NbTaCo3Ag in No. 160 was studied in hybrid DFT (HSE06), where its formation energy from the elements equals 0.62 eV/atom. MgCdTe2 in No. 59 ((4+4) SL) was studied in DFT (r2SCAN), where its D_calc equals 5.963 g/cm3, its average nearest-neighbor distance equals 2.988 Å, its unit cell dimension a equals 4.253 Å, its length of lattice vector b equals 6.014 Å, its unit-cell parameter c equals 17.07 Å and its average distance from Cd to its 6 nearest neighbors equals 3.034 Å. Within optB88-vdW, Sc4AuCu2Cd in No. 166 (remark: doubtful: it includes the strain energy of another functional's geometry) is found to have a formation energy from the elements of -0.45 eV/atom. Within DFT (r2SCAN), Y4PdPtAl2 in No. 25 ((1+1) SL) is found to have a D_calc of 6.253 g/cm3, an average nearest-neighbor distance of 2.863 Å, a unit cell dimension a of 3.888 Å, a length of lattice vector b of 4.392 Å, a unit-cell parameter c of 11.06 Å and an average distance from Pt to its 2 nearest neighbors of 2.680 Å. Within DFT (r2SCAN), Nd2CdHg in No. 123 ((1+1) SL) (remark: doubtful: the cells may be in different spin or electronic states, so their differences needn't come from the stated change) is found to have a formation energy from the elements of -0.50 eV/atom. Within TM, VRuCoPt in No. 47 is found to have an electronic density of states near the Fermi level (within about 0.4 eV) of 0.790 states/eV per atom. TaNi2Pd in No. 59 was studied in DFT-PBEsol, where its formation energy from the elements equals -0.37 eV/atom. europium hydride chloride in No. 129 was studied in DFT-PBEsol, where its formation energy from the elements equals -1.60 eV/atom. MgPd3Cu2 in No. 164 was studied in hybrid DFT (HSE06) (remark: doubtful: it includes the strain energy of another functional's geometry), where its formation energy from the elements equals -0.51 eV/atom. Within DFT (r2SCAN), Zr2B in No. 166 is found to have a volume of 17.0 A^3/atom. Co3Ni3Pt2 in Pmmn (2 + 2 superlattice) was studied in DFT (r2SCAN), where its formation energy from the elements equals -0.10 eV/atom. WC-type molybdenum mononitride in No. 187 was studied in hybrid DFT (HSE06), where its calculated band gap Eg equals 0.00 eV. As measured, MoN (P63mc) has a band gap of 0 eV (a metal, no gap).